DFT results

Y2Ga2AlInN6 (space group P1), +1.6% biaxial strain in the (001) plane | PET-MAD-S 1.6+D3(BJ) (machine-learned potential) | volume 13.8 Å^3/atom
Ir2Pd4Ge2Si (space group Pm, #6) | GGA-PBE | volume 15.3 Å^3/atom
Ga2AlPAs2 (space group I-4m2, #119) | PET-OMAD-S+D3(BJ) (machine-learned potential) | volume 21.2 Å^3/atom
LiHTa2O6 (space group R3) | GGA-PBE | volume 11.6 Å^3/atom
alpha-Si3N4 (space group P31c), -1.6% biaxial strain in the (0001) plane | MACE-MPA-0 (machine-learned potential) | volume 10.4 Å^3/atom; vs experimental value: unstrained Si3N4 (P31c): volume = 10.49 Å³/atom (diffraction)
Pt2GeSi (space group P2_1/m, #11) | GGA-PBEsol | volume 15.8 Å^3/atom
barium iron tantalum oxide (Ba2FeTaO6) (space group P4/mmm, #123), under 12 GPa pressure | GGA-PBEsol | volume 12.1 Å^3/atom
strontium iron tantalum oxide (Sr2FeTaO6) (space group P4/mmm, #123) | SevenNet-0 (machine-learned potential) | volume 13.1 Å^3/atom; vs experimental value: Sr2FeTaO6 (P21/c): volume = 12.57 Å³/atom (diffraction)